{"compound": "defect chalcopyrite CdIn2Te4", "space_group": "I-4", "experiment": "volume 34.10 Å³/atom (diffraction)", "method": "rVV10", "atomic volume [Å³ per atom]": 37}
{"compound": "orthorhombic Sm₄GaSbS₉", "space_group": "Aea2", "experiment": "volume 22.52 Å³/atom (293 K, diffraction)", "method": "vdW-DF2", "atomic volume [Å³ per atom]": 25}